DFT results

rVV10 predicts that Ta2O5 (space group Cmmm, #65) (+3.6% biaxial strain in the (100) plane) has a calculated E_gap of 2.19 eV. When unstrained Ta2O5 (phase not stated) is measured, the band gap is 4.2 eV (300 K). TM predicts that MgPt2Zn2Ga2 (space group R-3m, #166) has a density of states N(E) averaged over approximately EF ± 0.2 eV of 0.233 states/eV per atom. OFR2 predicts that TaV3Ge2C2 (space group P3m1, #156) has a calculated E_gap of 0.00 eV. SevenNet-l3i5 (machine-learned potential) predicts that YCo2SiP (space group I4mm, #107) has an elastic constant C44 of 71.66 GPa, a Voigt-Reuss-Hill Poisson ratio ν_VRH of 0.300, a vL (polycrystal) of 6.114 km s⁻¹, a polycrystalline transverse sound velocity of 3.268 km s⁻¹ and a θD from the mean sound velocity of 447.6 K. DFT-HSE06 gives Cd6Te5Se (space group P31m, #157) a formation energy per atom of -0.62 eV/atom. MS2 predicts that Cd4S3Se (space group I4/mmm, #139) (+2% uniaxial strain along [100]) has a calculated minimum direct band gap of 1.039 eV. r²SCAN-L predicts that AlZn3 (space group R-3m, #166) (-3% biaxial strain in the (0001) plane) has an average volume per atom of 15.1 Å^3/atom. rev-vdW-DF2 predicts that CdIn2GeSb2As2 (space group Fmm2) has a calculated E_gap of 0.00 eV. MACE-MPA-0 (machine-learned potential) gives Mo2CuRh (space group I4/mmm, #139) a frequency of the lowest Γ-point optical mode (negative values denote imaginary frequencies) of 113.9 cm-1. r²SCAN+D3(BJ) gives KNaZn2Sb2 (space group P-3m1, #164) (remark: doubtful: it includes the strain energy of another functional's geometry) a formation energy per atom of -0.46 eV/atom. PET-OMat-S (machine-learned potential) predicts that YTiNbIr2 (space group I-4m2, #119) has an arithmetic mean of the Voigt and Reuss shear moduli of 42.30 GPa, an isotropic Young's modulus in the Voigt–Reuss–Hill (VRH) scheme of 116.2 GPa, an elastic constant C11 of 200.6 GPa, an elastic constant C12 of 121.5 GPa, an elastic constant C13 of 127.6 GPa and an elastic constant C33 of 220.6 GPa. DFT-PBEsol predicts that NiSn4 (space group I4/mmm) (+2.4% biaxial strain in the (001) plane) has a density of states N(E) averaged over approximately EF ± 0.2 eV of 0.523 states/eV per atom, a strain energy per atom of 11.80 meV atom⁻¹ and a direction-averaged in-plane stress σip (positive for tension) of 3.287 GPa. DFT (LDA) gives CaTiCu2Ge (space group I-4m2, #119) a formation energy per atom of -0.27 eV/atom. rigid-ion Morse (force field) gives Ba2SrO3 (space group Immm) an arithmetic mean of the Voigt and Reuss shear moduli of 32.39 GPa, an isotropic Young's modulus in the Voigt–Reuss–Hill (VRH) scheme of 82.74 GPa, a Voigt-Reuss-Hill Poisson ratio ν_VRH of 0.277, a vL (polycrystal) of 4.248 km s⁻¹, a polycrystalline transverse sound velocity of 2.359 km s⁻¹ and a θD from the mean sound velocity of 290.6 K. PBEsol+DMFT gives HfRh2Ni (space group P4/mmm, #123) a largest screened d-shell local moment in the paramagnetic phase of 0.196 μB, a max. d-shell μ_inst of 1.213 μB and a quasiparticle mass enhancement of 1.395. RS-DDH gives Ag4Au2TaNbS8 (space group P-4m2, #115) (-1% biaxial strain in the (001) plane) a calculated minimum direct band gap of 2.919 eV. DFT-r2SCAN gives RbCeS2 (space group R-3m, #166) (+2.4% uniaxial strain along [1-100], other dimensions held) a maximum spin magnetic moment on a single atom of 1.002 μB, a strain energy per atom of 4.203 meV atom⁻¹ and a uniaxial stress (+ tensile, − compressive) of 1.833 GPa. DFT-HSE06 predicts that ZnHfN2 (space group I-42d, #122) has a calculated E_gap of 3.10 eV. DFT-r2SCAN predicts that LaPdZn2Al (space group Imm2, #44) has a compression modulus of 85 GPa. DFT-HSE06 gives pyrite-type PtSb2 (space group Pa-3, #205) an average volume per atom of 22.5 Å^3/atom. When it is measured, the volume is 22.28 Å³/atom (diffraction). PET-OMAD-S (machine-learned potential) gives InAl4N5 (space group I-4) an arithmetic mean of the Voigt and Reuss shear moduli of 94.88 GPa, an isotropic Young's modulus in the Voigt–Reuss–Hill (VRH) scheme of 242.5 GPa, an elastic constant C11 of 283.0 GPa, an elastic constant C12 of 115.0 GPa, an elastic constant C13 of 146.8 GPa and an elastic constant C33 of 255.9 GPa. MEAM (force field) predicts that CoPt8 (space group I4/mmm, #139) (+1.5% biaxial strain in the (001) plane, other dimensions held) has a strain energy per atom of 11.35 meV atom⁻¹ and a direction-averaged in-plane stress σip (positive for tension) of 7.880 GPa. MS0 predicts that Ge3Si3C2 (space group Cm, #8) has a density of states N(E) averaged over approximately EF ± 0.2 eV of 0.047 states/eV per atom. DFT-r2SCAN gives CsCaP (space group P4/nmm) (at 4 GPa) a lattice parameter a of 4.882 Å, a c-axis length of 7.745 Å, a calculated density of 3.670 g/cm^3, a mean distance to the closest neighbouring atom of 3.018 Å, a distance from phosphorus to the closest atom in its first coordination shell of 2.822 Å and a distance from phosphorus to the furthest atom in its first coordination sphere of 2.822 Å.